According to r²SCAN, SrRu2GeP (space group I4mm) has an a of 4.168 angstrom, a c lattice constant of 10.61 angstrom, a volumetric mass density of 7.085 g/cc and a mean NN distance of 2.534 angstrom.
According to r²SCAN, ordered Hf0.25Zr0.75TaN (space group I4mm, #107) has an a of 4.712 angstrom, a c lattice constant of 15.54 angstrom, a volumetric mass density of 11.86 g/cc and a mean NN distance of 2.147 angstrom.
At the r²SCAN level, calcite calcium carbonate (space group R-3c, #167) (external pressure of 5 GPa) shows an a of 4.979 angstrom, a c lattice constant of 16.31 angstrom, a volumetric mass density of 2.848 g/cc, a mean NN distance of 1.492 angstrom, a minimum distance from C to its nearest neighbors of 1.287 angstrom and a longest C bond length in the first coordination shell of 1.287 angstrom. Measurements on CaCO3 (R-3c) at ambient pressure find a density of 2.7102 g/cm³ (293 K). Measurements on CaCO3 (calcite, R-3c) at ambient pressure find a = 4.99, c = 17 Å.
According to r²SCAN, ordered Ba0.5Ca0.5AgP (space group P-3m1, #164) has an a of 4.417 angstrom, a c lattice constant of 8.279 angstrom, a volumetric mass density of 5.403 g/cc and a mean NN distance of 2.787 angstrom.
At the r²SCAN level, Pd2Nb5Hf (space group Immm, #71) ((100) biaxial strain, ε = +1%) shows an a of 3.478 angstrom, a lattice constant b of 4.456 angstrom, a c lattice constant of 18.18 angstrom, a volumetric mass density of 10.09 g/cc, a mean NN distance of 2.775 angstrom and a minimum distance from Pd to its nearest neighbors of 2.743 angstrom.
At the r²SCAN level, beta-beryllium oxide ((110) biaxial strain, ε = -1%) shows an a of 4.601 angstrom, a c lattice constant of 2.659 angstrom, a volumetric mass density of 2.952 g/cc, a mean NN distance of 1.604 angstrom, a minimum distance from O to its nearest neighbors of 1.600 angstrom and a longest O bond length in the first coordination shell of 1.668 angstrom. Experimentally, unstrained BeO (beta, tetragonal, P42/mnm) has a density of 2.69 g/cm³. Experimentally, unstrained BeO (β, P42/mnm) has a = 4.75, c = 2.74 Å (high-temperature phase, prepared at 2100 C, X-ray diffraction).
At the r²SCAN level, ZnCuIrSr (space group R3m, #160) (-1.5% strain applied along the [1-100] axis) shows an a of 4.280 angstrom, a c lattice constant of 15.78 angstrom, a volumetric mass density of 8.050 g/cc, a mean NN distance of 2.587 angstrom, a minimum distance from Sr to its nearest neighbors of 2.908 angstrom and a longest Sr bond length in the first coordination shell of 3.754 angstrom.
At the r²SCAN level, Sc2InAlN4 (space group Pm) (+2% uniaxial strain along [010]) shows an a of 5.158 angstrom, a lattice constant b of 3.500 angstrom, a c lattice constant of 5.988 angstrom, a volumetric mass density of 4.420 g/cc, a mean NN distance of 2.003 angstrom and a minimum distance from N to its nearest neighbors of 1.881 angstrom.
According to r²SCAN, Ga2Hf5C3 (space group R-3m, #166) (external pressure of 12 GPa) has an a of 3.221 angstrom, a c lattice constant of 48.46 angstrom, a volumetric mass density of 12.22 g/cc, a mean NN distance of 2.348 angstrom, a minimum distance from C to its nearest neighbors of 2.198 angstrom and a longest C bond length in the first coordination shell of 2.308 angstrom.
At the r²SCAN level, Ag3ScCa2 (space group P4/mmm, #123) shows an a of 3.550 angstrom, a c lattice constant of 11.01 angstrom, a volumetric mass density of 5.369 g/cc and a mean NN distance of 3.055 angstrom.
According to r²SCAN, In2Al3N5 (space group R3m) (at 20 GPa) has an a of 3.146 angstrom, a c lattice constant of 39.47 angstrom, a volumetric mass density of 5.605 g/cc, a mean NN distance of 1.874 angstrom, a minimum distance from Al to its nearest neighbors of 1.801 angstrom and a longest Al bond length in the first coordination shell of 1.905 angstrom.
At the r²SCAN level, RbBrF2 (space group P63/mmc) shows an a of 4.610 angstrom, a c lattice constant of 11.74 angstrom, a volumetric mass density of 3.125 g/cc and a mean NN distance of 2.190 angstrom.
At the r²SCAN level, AlIn3N2SbP (space group Cm, #8) shows an a of 14.21 angstrom, a lattice constant b of 3.926 angstrom, a c lattice constant of 6.708 angstrom, a volumetric mass density of 5.531 g/cc, a mean NN distance of 2.196 angstrom and a β angle of the conventional unit cell of 117.6 degrees.
According to r²SCAN, MgMoN2 (space group P63/mmc) has an a of 2.911 angstrom, a c lattice constant of 10.52 angstrom, a volumetric mass density of 6.379 g/cc, a mean NN distance of 2.127 angstrom, a minimum distance from Mo to its nearest neighbors of 2.120 angstrom and a longest Mo bond length in the first coordination shell of 2.120 angstrom. In experiments on it, a = 2.924 Å (powder XRD).
According to GGA-PBEsol, VZrGe (space group P4/nmm, #129) has an a of 3.684 angstrom, a c lattice constant of 7.270 angstrom, a volumetric mass density of 7.232 g/cc, a mean NN distance of 2.626 angstrom and an average distance between Ge and its 9 nearest neighbours of 2.675 angstrom.
According to r2SCAN+D3(BJ), As4Se3 (space group R-3m) has an a of 3.748 angstrom, a c lattice constant of 39.44 angstrom, a volumetric mass density of 5.573 g/cc, a mean NN distance of 2.610 angstrom, a minimum distance from As to its nearest neighbors of 2.526 angstrom and a longest As bond length in the first coordination shell of 2.781 angstrom.
At the HSE level, Zn3Hg2MgS6 (space group P3m1, #156) shows an a of 3.972 angstrom, a c lattice constant of 19.62 angstrom, a volumetric mass density of 5.042 g/cc, a mean NN distance of 2.400 angstrom, a minimum distance from S to its nearest neighbors of 2.345 angstrom and a longest S bond length in the first coordination shell of 2.534 angstrom.
At the HSE06+D3 level, ZnSn3O4 (space group Amm2, #38) ((001) biaxial strain, ε = -2%) shows an a of 3.802 angstrom, a lattice constant b of 7.272 angstrom, a c lattice constant of 9.745 angstrom, a volumetric mass density of 5.985 g/cc, a mean NN distance of 2.075 angstrom and a minimum distance from Zn to its nearest neighbors of 1.975 angstrom.
At the r²SCAN level, SnPbLi2S2Se2 (space group C2, #5) shows an a of 10.65 angstrom, a lattice constant b of 6.857 angstrom, a c lattice constant of 6.801 angstrom, a volumetric mass density of 4.803 g/cc, a mean NN distance of 2.510 angstrom and a β angle of the conventional unit cell of 128.5 degrees.
According to GGA-PBEsol, SnSi5 (space group Imm2, #44) (-3% strain applied along the [001] axis) has an a of 3.997 angstrom, a lattice constant b of 11.99 angstrom, a c lattice constant of 5.451 angstrom, a volumetric mass density of 3.295 g/cc, a mean NN distance of 2.373 angstrom and a minimum distance from Sn to its nearest neighbors of 2.535 angstrom.
At the HSE level, IrCdNaH6 (space group F-43m, #216) shows an a of 6.957 angstrom, a volumetric mass density of 6.583 g/cc and a mean NN distance of 1.837 angstrom.
According to r2SCAN+D3(BJ), SiSe2F5 (space group C2/m) has an a of 13.64 angstrom, a lattice constant b of 3.516 angstrom, a c lattice constant of 5.240 angstrom, a volumetric mass density of 3.728 g/cc, a mean NN distance of 1.842 angstrom and a β angle of the conventional unit cell of 95.01 degrees.
At the r²SCAN level, TiGe (space group P6_3/mmc, #194) shows an a of 3.604 angstrom, a c lattice constant of 6.369 angstrom, a volumetric mass density of 5.586 g/cc and a mean NN distance of 2.620 angstrom. When TiGe (orthorhombic, Pmm2) is measured, the density is 5.86 g/cm³.
According to r²SCAN, Al4CuAg2Ir (space group P3m1, #156) has an a of 4.221 angstrom, a c lattice constant of 8.139 angstrom, a volumetric mass density of 7.660 g/cc and a mean NN distance of 2.548 angstrom.
According to r²SCAN, Ag3TaSe4 (space group P-43m) has an a of 6.231 angstrom, a volumetric mass density of 5.632 g/cc and a mean NN distance of 2.528 angstrom.
At the HSE level, AgKCsSb (space group P2_1/m, #11) shows an a of 6.600 angstrom, a lattice constant b of 6.488 angstrom, a c lattice constant of 7.537 angstrom, a volumetric mass density of 4.303 g/cc, a mean NN distance of 3.220 angstrom and a β angle of the conventional unit cell of 106.2 degrees.
According to r²SCAN, Ta3TiC2 (space group P3m1, #156) has an a of 3.095 angstrom, a c lattice constant of 9.855 angstrom, a volumetric mass density of 12.49 g/cc and a mean NN distance of 2.173 angstrom.
At the r²SCAN level, InNaRb2I4 (space group P2/m, #10) ((100) biaxial strain, ε = +0.75%) shows an a of 8.602 angstrom, a lattice constant b of 5.023 angstrom, a c lattice constant of 8.778 angstrom, a volumetric mass density of 3.791 g/cc, a mean NN distance of 3.458 angstrom and a minimum distance from Rb to its nearest neighbors of 3.609 angstrom.
At the HSE level, GaAl3In2As4P2 (space group Cm, #8) (external pressure of 1 GPa) shows an a of 21.11 angstrom, a lattice constant b of 4.044 angstrom, a c lattice constant of 7.002 angstrom, a volumetric mass density of 4.369 g/cc, a mean NN distance of 2.456 angstrom and a minimum distance from P to its nearest neighbors of 2.434 angstrom.
At the r²SCAN level, PbAg3Ba (space group Fmm2, #42) shows an a of 7.198 angstrom, a lattice constant b of 7.222 angstrom, a c lattice constant of 10.41 angstrom, a volumetric mass density of 8.203 g/cc, a mean NN distance of 2.965 angstrom and an average distance between Pb and its 5 nearest neighbours of 2.837 angstrom.
At the r²SCAN level, SnCdPAs (space group R3m, #160) shows an a of 4.255 angstrom, a c lattice constant of 20.79 angstrom, a volumetric mass density of 5.152 g/cc and a mean NN distance of 2.534 angstrom.
According to r²SCAN, niobium diarsenide (space group C2/m, #12) ((001) biaxial strain, ε = +1.5%) has an a of 9.514 angstrom, a lattice constant b of 3.470 angstrom, a c lattice constant of 7.827 angstrom, a volumetric mass density of 7.220 g/cc, a mean NN distance of 2.630 angstrom and a minimum distance from As to its nearest neighbors of 2.469 angstrom. Experimentally, NbAs2 (C2/m) has a = 9.402, b = 3.395, c = 7.821 Å (powder X-ray diffraction, on the paper's own axes). Experimentally, unstrained NbAs2 (monoclinic, C2/m) has a density of 7.41 g/cm³.